First-principles data

[DFT (PBEsol)] monoclinic Au3InSb [P2/m], +3% strain along [001], no Poisson relaxation (remark: doubtful): elastic strain energy = 6.858 meV per atom
[DFT (PBEsol)] hexagonal LaGa2 [P6/mmm], +1.5% (0001) biaxial strain: DOS near E_F (about ±0.2 eV) = 0.578 states/eV per atom, Fermi-surface average of v_F = 4.488 10⁵ m/s, elastic strain energy = 5.580 meV per atom, mean in-plane stress (negative in compression) = 2.527 GPa
[PET-MAD-S 1.6+D3(BJ) (machine-learned potential)] monoclinic In2GeSiO7 [Cm], -0.75% (001) biaxial strain: volume = 12 A^3/atom
[DFT (PBE)] orthorhombic chromium(III) vanadate [Cmmm]: distance from oxygen to the furthest atom in its first coordination sphere = 1.947 Å
[DFT (PBE)] Cs2ReCl6 [Fm-3m]: Poisson's ratio ν_H in the Hill approximation = 0.279, polycrystalline P-wave velocity = 2.068 km s⁻¹, polycrystalline shear wave velocity = 1.146 km s⁻¹, Debye temperature from elastic wave velocities = 118.8 K
[DFT (PBEsol)] orthorhombic Pb3ZrSn2O9 [Amm2]: ρ = 8.630 g/cm3, average nearest-neighbor distance = 2.105 Å, length of lattice vector a = 4.108 Å, lattice parameter b = 17.41 Å, c-axis length = 5.889 Å, average first-shell bond length around the Sn site = 2.061 Å
[DFT (PBE)] KNbO3 [Amm2], started as Pm: relative total energy (R3m phase taken as zero) = 0.07 meV per atom
[DFT (PBE)] SbCoO3 [R3] (remark: doubtful): c-axis length = 14.50 Å
[DFT (PBEsol)] hexagonal PtSn: ρλ figure of merit for basal-plane transport = 8.485 10⁻¹⁶ Ω m², ρλ along the c-axis = 16.23 10⁻¹⁶ Ω m²
[optB88-vdW] trigonal AgCuAl [P3m1]: volume = 15 A^3/atom
[r2SCAN meta-GGA] Co3Zn2O8 [P63mc], -0.5% biaxial strain in the (0001) plane: largest single-site spin moment (m_max) = 0.677 μB, elastic strain energy = 0.609 meV per atom, mean in-plane stress (negative in compression) = -1.840 GPa
[DFT (PBE)] γ-nitrate of potash: lowest q = 0 optical phonon frequency ν_opt (minus sign if imaginary) = 68.93 cm^-1, mean electronic dielectric constant ε_∞ = 2.133, n_avg (long-wavelength limit, mean over directions) = 1.460, optical birefringence (extraordinary minus ordinary) = -0.202 [measured: KNO3 (Pnma): refractive index 1.335 (at 589 nm, lower of two listed indices); KNO3 (niter, Pnma): size of the birefringence 0.172 (single crystal, at 589 nm)]
[rev-vdW-DF2] rhombohedral GeBiSbS4 [R3m]: m_h* (harmonic average over directions) = 0.407 m0
[PBE+D3(BJ)] rhombohedral MoReS4 [R3m], at 4.5 GPa: DOS near E_F (about ±0.2 eV) = 0.560 states/eV per atom
[GFN1-xTB (tight binding)] SnGeSi6 [R3m]: volume = 23 A^3/atom
[r2SCAN meta-GGA] cubic Cd3SnS4 [Pm-3m]: ρ = 5.712 g/cm3, average nearest-neighbor distance = 2.769 Å, length of lattice vector a = 5.538 Å, average Sn-site bond length (3 nearest neighbors) = 2.769 Å
[DFT (PBE)] rhombohedral cadmium monosulfide [R3m], R3m starting geometry (form 1): volume = 26 A^3/atom [measured: CdS (F-43m): volume 24.81 Å³/atom (diffraction)]
[DFT (PBEsol)] orthorhombic Ta2CrC3 [Immm]: distance from tantalum to the furthest atom in its first coordination sphere = 2.229 Å
[HSE06@PBE] monoclinic Ba2LaNbO6 [C2/m], -2% (100) biaxial strain: calculated electronic band gap = 5.1 eV
[DFT (PBE)] Nb2O5 [I4/mmm]: calculated electronic band gap = 1.1 eV [measured: Nb2O5 (phase not stated): band gap 3.4 eV (approximate)]
[GW (G0W0@PBE)] NaCl-type lithium bromide, [001], [110] shear strain component = +5.4%: calculated E_g (direct) = 6.938 eV [measured: unstrained LiBr (rock salt, Fm-3m): band gap 7.6 eV (mostly low-temperature values)]
[PET-OMAD-S (machine-learned potential)] trigonal HgZn3Se4 [P3m1]: shear modulus (VRH average) = 22.65 GPa, polycrystalline Young's modulus (Hill) = 60.04 GPa, single-crystal elastic constant C11 = 85.43 GPa, single-crystal elastic constant C12 = 43.74 GPa, single-crystal elastic constant C13 = 36.26 GPa, single-crystal elastic constant C33 = 113.9 GPa
[SevenNet-l3i5 (machine-learned potential)] tetragonal Co2Pt3Si10 [I4/mmm], +2.4% (001) biaxial strain: volume = 15 A^3/atom
[DFT (PBE)] hexagonal silicon(IV) oxide [P6222]: shear modulus (VRH average) = 29.73 GPa, polycrystalline Young's modulus (Hill) = 83.10 GPa, relative total energy (Pna21 phase taken as zero) = 11.45 meV per atom, Poisson's ratio ν_H in the Hill approximation = 0.397, polycrystalline P-wave velocity = 8.581 km s⁻¹ [measured: shear modulus 41.5 GPa (high quartz, high-temperature phase), Young's modulus 99.1 GPa (high quartz, high-temperature phase), Poisson's ratio 0.194 (beta quartz), longitudinal speed of sound 6.964 km/s (β-quartz, single crystal, 1000 K, Hill average from single-crystal constants, resonance)]
[DFT (PBEsol)] trigonal GaAlN2 [P3m1], +2% strain along [0001], no Poisson relaxation: static relative permittivity = 10
[HSE06 hybrid DFT] orthorhombic MnNBr [Cmmm], at 6 GPa: magnetic moment per atom = 1.0 Bohr magnetons per atom
[r2SCAN meta-GGA] monoclinic LaLuY2O6 [Pm], under uniaxial strain of -2% in the [010] direction: length of lattice vector a = 5.888 Å, lattice parameter b = 3.598 Å, c-axis length = 6.641 Å, ρ = 6.940 g/cm3, average nearest-neighbor distance = 2.265 Å, shortest O–neighbor distance in the first coordination shell = 2.163 Å
[DFT (PBEsol)] stannite copper manganese tin sulfide [I-42m], +0.75% (001) biaxial strain: calculated electronic band gap = 0.0 eV [measured: unstrained Cu2MnSnS4 (stannite, I-42m): band gap 1.59 eV (direct)]
[SevenNet-0 (machine-learned potential)] monoclinic PtNi3GeSi3 [Pm], +0.8% (001) biaxial strain: volume = 13 A^3/atom
[DFT (PBE)] BaPbTiSnO6 [F-43m], +2.4% uniaxial strain along [001]: elastic strain energy = 4.423 meV per atom, tension-positive uniaxial stress = 4.303 GPa
[LAK] rhombohedral Li7TaS6 [R3]: m_h* (harmonic average over directions) = 0.529 m0
[DFT-LDA] hexagonal SiGe [P-6m2], +2.4% equibiaxial strain in (10-10), other strain components zero (remark: without LO-TO splitting): highest-frequency Γ mode without LO–TO splitting = 472 cm^-1 [measured: Si0.5Ge0.5 (diamond-type random alloy, Fd-3m): highest zone-centre phonon 490 cm⁻¹ (film, 300 K, Raman scattering)]